IrTe2 (C2): calculated and measured properties

Volume
- calculated, r2SCAN+rVV10: 24.35 Å³/atom
- expt.: 23.77 Å³/atom (100 K, diffraction)